First-principles data

PBEsol+D3 predicts that Ga3Al5PAs7 [R3m] has a hole effective mass m$_{h}$* harmonically averaged over directions of 0.217 m_0.

PBEsol+D3(BJ) predicts that CdMgSeTe [R3m] has a hole effective mass m$_{h}$* harmonically averaged over directions of 0.254 m_0.

HSE predicts that Ba$_{2}$MnS$_{3}$ [Pnma] (lattice fixed to that of Ba$_{2}$ZnS$_{3}$) has a hole effective mass m$_{h}$* harmonically averaged over directions of 0.693 m_0 and a maximum local spin moment of 4.211 μ_B. As measured, unstrained Ba2MnS3 (orthorhombic Pnma) has an ordered moment of 3.38 μB (single crystal, for Mn, 4 K, single-crystal neutron diffraction).

r2SCAN+D3(BJ) predicts that AsO$_{3}$Sc [R3m] has a hole effective mass m$_{h}$* harmonically averaged over directions of 1.844 m_0.

r²SCAN predicts that Cd$_{2}$GeSe$_{4}$ [I$\bar{4}$2m] has a hole effective mass m$_{h}$* harmonically averaged over directions of 0.766 m_0, a VRH shear modulus G of 13.35 GPa, an isotropic Young's modulus in the Voigt–Reuss–Hill (VRH) scheme of 34.91 GPa, a C$_{11}$ of 44.27 GPa and a C$_{12}$ of 18.01 GPa.

SCAN gives NbO$_{8}$TaY$_{2}$ [P2] a hole effective mass m$_{h}$* harmonically averaged over directions of 1.816 m_0.

r2SCAN+D3(BJ) gives POF [P21] (+3.6% uniaxial strain along [001], other dimensions held) (remark: doubtful) a hole effective mass m$_{h}$* harmonically averaged over directions of 1.134 m_0.

r2SCAN+D3(BJ) gives Hf$_{2}$S$_{10}$SnTi$_{2}$ [C2/m] (+2.4% (100) biaxial strain) a hole effective mass m$_{h}$* harmonically averaged over directions of 0.746 m_0, a total energy per atom referenced to zero strain of 6.876 meV atom⁻¹ and a mean in-plane stress σ$_{∥}$ (positive = tensile) of 2.182 GPa.

GGA-PBEsol predicts that Li6UO6 [R-3m] (+3% biaxial strain in the (0001) plane, other dimensions held) (remark: doubtful) has a hole effective mass m$_{h}$* harmonically averaged over directions of 2.526 m_0.

GGA-PBEsol predicts that InAlN2 [P-4m2] (at 2 GPa) has a hole effective mass m$_{h}$* harmonically averaged over directions of 0.348 m_0.

r²SCAN gives Ga$_{2}$MgN$_{4}$Sn [Pmm2] (remark: doubtful) a hole effective mass m$_{h}$* harmonically averaged over directions of 1.212 m_0.

r²SCAN predicts that Cu$_{3}$K$_{2}$P$_{2}$Rb [R$\bar{3}$m] ([11$\bar{2}$0] axis strained uniaxially by +1.5%) has a hole effective mass m$_{h}$* harmonically averaged over directions of 0.833 m_0, a total energy per atom referenced to zero strain of 0.491 meV atom⁻¹ and a longitudinal stress in uniaxial tension (+) or compression (−) of 0.438 GPa.

mBEEF predicts that C$_{6}$H$_{6}$N$_{2}$O$_{2}$Te [P$\bar{1}$] (under 2 GPa pressure) (remark: doubtful) has a hole effective mass m$_{h}$* harmonically averaged over directions of 1.956 m_0.

GAM gives Bi$_{2}$MgO$_{4}$ [C2/m] (under 3 GPa pressure) a hole effective mass m$_{h}$* harmonically averaged over directions of 0.948 m_0.

DFT-LDA predicts that BaNbO$_{6}$Sb [P312] has a hole effective mass m$_{h}$* harmonically averaged over directions of 1.748 m_0.

rSCAN predicts that elpasolite Cs2NaYBr6 [Fm-3m] (remark: doubtful) has a hole effective mass m$_{h}$* harmonically averaged over directions of 1.390 m_0.